B2 MgTl: calculated and measured properties

Band gap. Calculations give 0.00 eV with AM05, 0.00 eV with LDA (VWN), 0.00 eV with WC, 0.00 eV with RPBE, 0.00 eV with DFT (PBE), 0.00 eV with DFT (LDA), 0.00 eV with DFT (PBEsol), 0.00 eV with DFT (r2SCAN), 0.00 eV with r2SCAN+rVV10 and 0.00 eV with AM05+SOC. Measurements give 0 eV (a metal, no gap).

Volume. Calculations give 23.94 Å³/atom with DFT (r2SCAN), 23.5 Å³/atom with r2SCAN+rVV10, 23.67 Å³/atom with DFT (PBEsol), 23.78 Å³/atom with AM05, 23.53 Å³/atom with PET-OMAD-S (machine-learned potential), 26.82 Å³/atom with RPBE, 24.3 Å³/atom with WC, 23.96 Å³/atom with PET-MAD-S 1.6 (machine-learned potential), 22.7 Å³/atom with DFT (LDA) and 25.02 Å³/atom with DFT (PBE). Experiment gives 23.88 Å³/atom (diffraction).